Computed values

the CuAl(110) surface (P4/mmm, #123) (10.3 Å film) was studied in DFT (PBE), where its surface energy σ equals 1.12 J m⁻².

the TiVO4(100) surface (Cmmm, #65) (9.8 Å film) was studied in PW91 (remark: doubtful: it includes the strain energy of another functional's geometry), where its surface energy σ equals 0.68 J m⁻².

Within DFT (PBEsol), the ScZnInO4(11-20) surface (R3m, #160) (6.9 Å film) (remark: doubtful: it includes the strain energy of another functional's geometry) is found to have a surface energy σ of 1.20 J m⁻².

the Zr2TiC3(001) surface (Immm, #71) (9.7 Å film) was studied in PET-OMat-S (machine-learned potential), where its surface energy σ equals 2.81 J m⁻².

the α-Al(111) surface (7.0 Å film) was studied in DFT (PBE), where its surface energy σ equals 0.85 J m⁻². Experimentally, Al (Fm-3m) has a mean surface energy of 1.14 J/m² (in ultra high vacuum or helium).

Within DFT (PBE), the (11-20) surface of B2NP (R3m) (4.3 Å film) (remark: doubtful: it includes the strain energy of another functional's geometry) is found to have a surface energy σ of 0.93 J m⁻².

Within DFT (PBEsol), the (010) surface of BaN2 (C2/c) (8.7 Å film) is found to have a surface energy σ of 0.66 J m⁻².

The (11-20) surface of HgZnTe2 (R3m) (8.9 Å film) was studied in DFT (PBEsol), where its surface energy σ equals 0.22 J m⁻².

the hexagonal CdTe(10-10) surface (16.1 Å film) was studied in WC (remark: doubtful: it includes the strain energy of another functional's geometry), where its surface energy σ equals 0.23 J m⁻².

the ZrSnTe(100) surface (P4/nmm, #129) (8.2 Å film) was studied in DFT (PBEsol) (remark: doubtful: it includes the strain energy of another functional's geometry), where its surface energy σ equals 0.97 J m⁻².

the CdInAlO4(11-20) surface (R3m, #160) (8.4 Å film) was studied in PBEsol+D3(BJ) (remark: doubtful: it includes the strain energy of another functional's geometry), where its surface energy σ equals 1.41 J m⁻².

the LiMg2(0001) surface (P63/mmc, #194) (22.7 Å film) was studied in PET-OMat-S (machine-learned potential), where its surface energy σ equals 0.64 J m⁻².

the body-centered cubic Mo(110) surface (8.9 Å film) was studied in DFT (PBEsol) (remark: doubtful: it includes the strain energy of another functional's geometry), where its surface energy σ equals 3.16 J m⁻². Experimentally, Mo (Im-3m) has a mean surface energy of 3 J/m².

the Li2GaAlO4(010) surface (C2/m, #12) (7.2 Å film) was studied in DFT-LDA (remark: doubtful: it includes the strain energy of another functional's geometry), where its surface energy σ equals 2.10 J m⁻².

Within vdW-DF, the thortveitite-type Cd2V2O7(110) surface (11.1 Å film) (remark: doubtful: it includes the strain energy of another functional's geometry) is found to have a surface energy σ of 0.47 J m⁻².

The (11-20) surface of CdSnS3 (R-3) (9.9 Å film) was studied in DFT (PBEsol) (remark: doubtful: it includes the strain energy of another functional's geometry), where its surface energy σ equals 0.44 J m⁻².